## antifluorite dirubidium oxide
PBE results
compression modulus: 23 GPa

## TaNbC (P3m1, #156)
PET-OMAD-S (machine-learned potential) results
compression modulus: 210 GPa

## Cd3S2Se (C2, #5)
MACE-MPA-0+D3(BJ) (machine-learned potential) results
remark: doubtful
compression modulus: 76 GPa

## Al3Fe (Pm-3m)
r2SCAN results
remark: doubtful
compression modulus: 143 GPa

## SnZrGe2 (P3m1, #156)
PET-OMAD-S (machine-learned potential) results
compression modulus: 68 GPa

## platinum (Fm-3m, #225)
revTPSS results
compression modulus: 291 GPa
experiment: bulk modulus = 274.1 GPa (single crystal, 300 K, inelastic X-ray scattering)

## FeIr3 (Pm-3m)
optB88-vdW results
remark: not the ground state
compression modulus: 271 GPa

## fcc palladium
vdW-DF2 results
compression modulus: 114 GPa
experiment: bulk modulus = 176 GPa (cast)

## β-ThNi2P2
PBEsol results
compression modulus: 178 GPa

## YSc2Al2As5 (R3m, #160)
MACE-MPA-0 (machine-learned potential) results
compression modulus: 80 GPa

## Zr3Nb2O10 (C2/m)
MACE-MPA-0 (machine-learned potential) results
compression modulus: 250 GPa

## NbZrCN (P4/mmm, #123)
PBEsol results
compression modulus: 290 GPa